Computed values

| Crystal | Symmetry | System | Method | Result | expt. |
|---|---|---|---|---|---|
| trigonal cadmium mercury zinc sulfide CdHgZn₂S₄ | #156 | - | GGA-PBEsol | unit cell dimension a 3.939 Å; length of lattice vector c 13.12 Å | - |
| L12 ThRh₃ | - | - | r²SCAN | unit cell dimension a 4.103 Å | a = 4.139 Å (diffraction) |
| monoclinic indium gallium selenide In₃GaSe₄ | #8 | Ga-site Pb (Pb_Ga), +1% biaxial strain in the (101̄0) plane, 1/4 doping | PBE+D3(BJ) | unit cell dimension a 6.945 Å; length of lattice vector b 4.005 Å; length of lattice vector c 16.64 Å; average of the 4 shortest interatomic distances from the doping site 2.861 Å; relative change in volume per atom 1.515 % | - |
| trigonal Hf₃Zr₂S₃Se₇ | #156 | S-site Br (Br_S) (site 3 of 3), 1 out of 9 | r²SCAN+D3(BJ) | unit cell dimension a 3.728 Å; length of lattice vector c 30.61 Å; average of the 3 shortest interatomic distances from the doping site 2.834 Å; relative change in volume per atom 0.414 % | - |
| Hf3Nb2C5 | R-3m | Sc substituting for Hf (site 1 of 2), 16.7% Sc | r²SCAN | unit cell dimension a 3.230 Å; average of the 6 shortest interatomic distances from the doping site 2.336 Å; relative change in volume per atom 0.051 % | - |
| tetragonal yttrium indium nitride Y₃InN₄ | #139 | In-site Pb (Pb_In), 1 out of 4 | r²SCAN | unit cell dimension a 4.861 Å; length of lattice vector c 9.775 Å; average of the 6 shortest interatomic distances from the doping site 2.526 Å; relative change in volume per atom 1.460 % | - |
| trigonal Au-Zn-Ga compound AuZnGa | #157 | Au-site In (In_Au) (next to 6 Ga and 3 Zn), 1 out of 9 | r²SCAN | unit cell dimension a 7.274 Å; length of lattice vector c 3.353 Å; average of the 9 shortest interatomic distances from the doping site 2.801 Å; relative change in volume per atom 2.433 % | - |
| AgCrTe2 | P-3m1 | - | GGA-PBEsol | unit cell dimension a 4.153 Å; length of lattice vector c 6.097 Å; ρ 7.566 g/cc; average nearest-neighbor distance 2.801 Å; shortest nearest-neighbor distance 2.758 Å | - |
| rhombohedral calcium gallium arsenide CaGa₂As₂ | #166 | Ga-site Cd (Cd_Ga), 1 out of 14 | GGA-PBE | unit cell dimension a 4.068 Å; length of lattice vector c 25.20 Å; average of the 4 shortest interatomic distances from the doping site 2.658 Å; relative change in volume per atom 0.826 % | - |
| trigonal Zn₂Cd₂Se₃Te | #156 | Cd-site Al (Al_Cd) (next to 3 Se and 1 Te), dopant: Al, 12.5% | GGA-PBEsol | unit cell dimension a 4.217 Å; length of lattice vector c 13.84 Å; average of the 4 shortest interatomic distances from the doping site 2.508 Å; relative change in volume per atom -0.115 % | - |
| CrSb2 | Pnnm | - | GGA-PBEsol | unit cell dimension a 6.022 Å; length of lattice vector b 6.765 Å; length of lattice vector c 3.149 Å; ρ 7.650 g/cc; average nearest-neighbor distance 2.654 Å; shortest nearest-neighbor distance 2.654 Å | a = 6.025, b = 6.871, c = 3.271 Å (powder, X-ray diffraction, on the paper's own axes), density 7.25 g/cm³ (loellingite, 80 K) |
| diaspore (HAlO₂) | - | - | GGA-PBEsol | unit cell dimension a 9.427 Å; length of lattice vector b 2.850 Å; length of lattice vector c 4.359 Å; ρ 3.402 g/cc; average nearest-neighbor distance 1.370 Å; shortest nearest-neighbor distance 1.049 Å | a = 9.421, b = 2.845, c = 4.401 Å (diffraction, on the paper's own axes), density 3.44 g/cm³ (diaspore, 298 K) |
| beta-tin Si | I41/amd | Ga substituting for Si, 1 in 32 | GGA-PBE | unit cell dimension a 4.806 Å; length of lattice vector c 2.683 Å; average of the 6 shortest interatomic distances from the doping site 2.645 Å; relative change in volume per atom 0.925 % | - |
| ThAl4C4 | I4/m | Hg substituting for Al, 1 in 12 | r²SCAN | unit cell dimension a 8.298 Å; length of lattice vector c 3.357 Å; average of the 4 shortest interatomic distances from the doping site 2.319 Å; relative change in volume per atom 2.609 % | - |
| orthorhombic silver copper sulfide AgCuS | #63 | - | GGA-PBEsol | unit cell dimension a 3.916 Å; length of lattice vector b 6.753 Å; length of lattice vector c 8.056 Å; ρ 6.344 g/cc; average nearest-neighbor distance 2.304 Å; shortest nearest-neighbor distance 2.250 Å | a = 4.06, b = 6.66, c = 7.99 Å (diffraction, on the paper's own axes), density 6.26 g/cm³ (stromeyerite) |
| trigonal Zn₆S₅Se | #156 | - | GGA-PBEsol | unit cell dimension a 3.816 Å; length of lattice vector c 18.74 Å | - |
| trigonal Te | #154 | with +1% equibiaxial strain applied parallel to (0001) | PBE+D3(BJ) | unit cell dimension a 4.353 Å; length of lattice vector c 5.899 Å | unstrained Te (P3221): a = 4.456, c = 5.928 Å (293 K, selected value from a critical compilation) |
| lonsdaleite-type Sn | - | - | GGA-PBEsol | unit cell dimension a 4.603 Å; length of lattice vector c 7.561 Å; ρ 5.683 g/cc; average nearest-neighbor distance 2.821 Å; closest contact distance among atoms other than hydrogen 2.821 Å | Sn (body-centred tetragonal, I41/amd): density 7.28 g/cm³ |
| monoclinic scandium yttrium aluminum oxide Sc₂YAlO₆ | #8 | - | GGA-PBEsol | unit cell dimension a 11.50 Å; length of lattice vector b 3.161 Å; length of lattice vector c 6.832 Å | - |
| zinc-blende InSb | F-43m | As substituting for Sb, 1 in 16 | GGA-PBEsol | unit cell dimension a 6.491 Å; average of the 4 shortest interatomic distances from the doping site 2.673 Å; relative change in volume per atom -1.307 % | - |
| rhombohedral zinc tin nitride ZnSnN₂ | #160 | Zn-site Ga (Ga_Zn), 1 out of 7 | GGA-PBEsol | unit cell dimension a 3.392 Å; length of lattice vector c 16.35 Å; average of the 4 shortest interatomic distances from the doping site 1.974 Å; relative change in volume per atom 0.327 % | - |
| WMo3Se6Te2 | P3m1 | - | PBE+D3(BJ) | unit cell dimension a 3.331 Å; length of lattice vector c 26.00 Å | - |
| HfZrN2 | Pmma | Pb substituting for Hf, 12.5% Pb | r²SCAN | unit cell dimension a 5.494 Å; length of lattice vector b 3.195 Å; length of lattice vector c 5.527 Å; average of the 6 shortest interatomic distances from the doping site 2.515 Å; relative change in volume per atom 2.890 % | - |
| tetragonal Al₂PAs | #115 | P-site Ge (Ge_P), dopant: Ge, 12.5% | GGA-PBE | unit cell dimension a 3.974 Å; length of lattice vector c 11.38 Å; average of the 4 shortest interatomic distances from the doping site 2.490 Å; relative change in volume per atom 1.100 % | - |
| Ge3Si3N8 | P-6 | Bi substituting for Ge, 1 in 6 | GGA-PBEsol | unit cell dimension a 7.935 Å; length of lattice vector c 3.040 Å; average of the 4 shortest interatomic distances from the doping site 2.135 Å; relative change in volume per atom 4.087 % | - |
| trigonal TaTi₂Si₃C₆ | #156 | - | r²SCAN | unit cell dimension a 3.199 Å; length of lattice vector c 16.07 Å | - |
| trigonal CdAs₂O₆ | #162 | - | GGA-PBEsol | unit cell dimension a 4.880 Å; length of lattice vector c 4.889 Å; ρ 5.899 g/cc; average nearest-neighbor distance 1.902 Å; shortest nearest-neighbor distance 1.851 Å | a = 4.827, c = 4.866 Å (293 K, diffraction) |
| PdSe2 | Pa-3 | Co substituting for Pd, 1 in 8 | GGA-PBEsol | unit cell dimension a 6.097 Å; average of the 6 shortest interatomic distances from the doping site 2.388 Å; relative change in volume per atom -2.660 % | - |
| platinum selenide PtSe₂ | - | two-dimensional (2D) nanosheet | GGA-PBEsol | unit cell dimension a 3.701 Å; average nearest-neighbor distance 2.499 Å; height difference Δz between the highest and lowest atoms 2.592 Å; mean bond length at the Se site for 3-fold coordination 2.499 Å | - |
| trigonal potassium platinum fluoride K₂PtF₆ | #147 | - | GGA-PBEsol | unit cell dimension a 5.766 Å; length of lattice vector c 4.606 Å | - |
| WC-type NbN | - | Nb-site Bi (Bi_Nb), 1 out of 18 | GGA-PBE | unit cell dimension a 2.980 Å; length of lattice vector c 2.915 Å; average of the 6 shortest interatomic distances from the doping site 2.446 Å; relative change in volume per atom 2.338 % | - |
| hexagonal SiC | #186 | C-site B (B_C) (site 1 of 2), doped with 6.25% boron and biaxially strained by +4.5% in the (0001) plane | GGA-PBE | unit cell dimension a 3.233 Å; length of lattice vector c 10.12 Å; average of the 4 shortest interatomic distances from the doping site 1.994 Å; relative change in volume per atom 0.660 % | - |